{"compound": "rhombohedral Sb2Se3", "space_group": "R-3m", "method": "PBE+D3", "compression modulus [GPa]": 33, "observed": "Sb2Se3 (Pnma): bulk modulus = 30 GPa (powder, pressure-volume equation of state)"}
{"compound": "elpasolite AlNaK₂F₆", "system": "+1.5% biaxial strain in the (111) plane, other dimensions held", "method": "HSE06@PBE", "calculated bandgap [eV]": 8.87}
{"compound": "GaTe", "system": "isolated sheet, on the lattice of GaSe", "method": "DFT-LDA", "calculated smallest direct gap [eV]": 2.375}
{"compound": "HfZrO4", "space_group": "Pmmn", "method": "PET-OMAD-S+D3(BJ) (machine-learned potential)", "atomic volume [Å³/atom]": 10.8}
{"compound": "GaLu₂Mg", "space_group": "#225", "system": "on the lattice of MgLu2Al", "method": "DFT (PBEsol)", "compression modulus [GPa]": 56}
{"compound": "Ni₆FeMn", "space_group": "#123", "system": "at 10 GPa", "method": "WC", "magnetic moment [μ_B/atom]": 1.16}
{"compound": "inverse spinel SnMg₂O₄", "space_group": "#74", "method": "AM05", "atomic volume [Å³/atom]": 12.0}
{"compound": "SnMgO₂", "space_group": "#11", "system": "-0.5% uniaxial strain along [010]", "method": "revPBE+D3(BJ)", "atomic volume [Å³/atom]": 15.3}